Simulation summary

compound; space group; case; method; remark; result; experiment
diamond cubic Si; -; substitutional Ga, 1/54 substitution; DFT-PBEsol; -; "calculated max. energy gap near EF 0.377 eV; calculated E_gap (HOMO-LUMO) 0.000 eV"; undoped Si (adamantine, Fd-3m): band gap = 1.12 eV (300 K)
ordered Sb2Se1.5Te1.5; Cm; -; DFT-PBEsol; -; average Se nearest-neighbor distance 2.737 Å; -
ordered HfGe0.5Si0.5O4; I-4; neutral Hf vacancy (site 1 of 2), 24-atom simulation cell; DFT-PBE; -; "total magnetic moment per cell 4 μ_B; largest single-site spin moment (m_max) 0.573 μ_B"; -
Si3C2; Cm; -; DFT-PBEsol; doubtful: it includes the strain energy of another functional's geometry; formation energy per atom 0.4 eV/atom; -
AgCuAl3; P3m1; (11-20) surface, 6.3 Å film; DFT-r2SCAN; -; WF 4.6 eV; -
PtNiSi2; -; film, in (010) orientation,, slab thickness of about 12 Å, indexed in the ordered cell, Pt atoms nearest the surface replaced with Pd; DFT-PBE; -; "mean nearest-neighbour distance 2.344 Å; distance between the outermost atomic planes 10.49 Å; nearest-neighbour separation between a substitutional atom and the host film 2.407 Å"; -
rock-salt RbH; Fm-3m; -; r²SCAN+D3(BJ); -; mean atomic volume 26 Å³ per atom; volume = 27.35 Å³/atom (298 K, diffraction)
ordered Ga0.5Al0.5Sb (11-20); R3m; 4.3-Å-thick slab; DFT (LDA); -; specific surface energy 0.6 J m-2; -
Al2GeSiO7 (010); Cm; 7.9-Å-thick slab; DFT-PBE; doubtful: it includes the strain energy of another functional's geometry; specific surface energy 1.6 J m-2; -
ordered TiNiSi0.5Ge0.5; Pmn21; -; DFT-PBE; -; mean atomic volume 14 Å³ per atom; -
SnO2 (0001); P3221; 12.5-Å-thick slab; HSE06@PBE; -; calculated smallest direct gap 3.226 eV; bulk SnO2 (rutile, P42/mnm): band gap = 3.5 eV
cubic RbZnF3; -; neutral H interstitial, 35-atom supercell, referenced to the pure elements; r²SCAN+D4; doubtful: it includes the strain energy of another functional's geometry; ΔEf 3.7 eV; -